Simulation summary

InSbSeTe2 (R3m), sheet, 1 layer; optB86b-vdW (remark: doubtful); electron affinity 4.98 eV
Al3As2Sb (#119), (100) facet, d_slab = 4.2 Å; rSCAN; electron affinity 3.72 eV
GaIn2SbAs2 (#156), (11-20) facet, d_slab = 8.8 Å; revPBE+D3(BJ); electron affinity 3.87 eV
Sb2SSeTe (#11), two-dimensional structure, 2-layer-thick film; HSE06; electron affinity 4.45 eV
ordered WSe1.5Te0.5 (#11), two-dimensional structure, layer number N = 1; optB86b-vdW (remark: doubtful); electron affinity 3.88 eV
InGaP2 (Pmn21), (110) surface, 7.1 Å film; PBE+D3(BJ); electron affinity 3.38 eV
NbScY2O7 (#8), (010) facet, d_slab = 4.8 Å; PBE; electron affinity 1.80 eV
ZnO, (10-10) facet, d_slab = 5.7 Å; LDA; electron affinity 4.98 eV [lab value: electron affinity 4.6 eV ((10-10) face)]
InAlAs2 (P3m1), (11-20) surface, 8.3 Å film; PBEsol; electron affinity 3.90 eV
rutile SnO2, (100) facet, d_slab = 4.8 Å; LDA; electron affinity 6.38 eV [lab value: SnO2 (P42/mnm): electron affinity 4.9 eV]
Mg2SSe (P4/mmm), (110) surface, 8.0 Å film; PBEsol; electron affinity 3.23 eV
Ge4H, two-dimensional structure; PBEsol; electron affinity 4.11 eV
As2Te3, neutral Te-on-As antisite in a sheet, 30-atom cell; HSE06@PBE (remark: doubtful); electron affinity 3.84 eV
WO2 (P63/mmc), sheet, 1 layer; rev-vdW-DF2; electron affinity 5.26 eV
alpha-TiNBr, two-dimensional structure, 2-layer-thick film; r2SCAN+rVV10; electron affinity 5.68 eV
cubic K3Sb, (110) facet, d_slab = 14.5 Å; LDA; electron affinity 2.62 eV [lab value: K3Sb (cubic, Fm-3m): electron affinity 0.9 eV (p-type)]
ordered Cd0.2Hg0.8S (#44), (100) facet, d_slab = 8.3 Å; HSE06; electron affinity 4.50 eV
MoSTe, sheet; r2SCAN (remark: doubtful); electron affinity 4.97 eV
CuPt-ordered InGaAs2 (R3m), (11-20) surface, 6.2 Å film; HSE06; electron affinity 4.41 eV
AlIn2PSb2 (#156), (11-20) facet, d_slab = 6.5 Å; PBEsol; electron affinity 4.62 eV
anatase HfO2, (110) facet, d_slab = 4.2 Å; PBE; electron affinity 2.59 eV [lab value: HfO2 (phase not stated): electron affinity 2.7 eV]
Ga2NAs (#156), (11-20) facet, d_slab = 7.3 Å; PBE; electron affinity 4.42 eV
AuSbTe2 (#160), (11-20) facet, d_slab = 4.1 Å; RPBE; electron affinity 3.76 eV
ZnCd4S3Se2 (#44), (100) facet, d_slab = 8.2 Å; r2SCAN; electron affinity 4.04 eV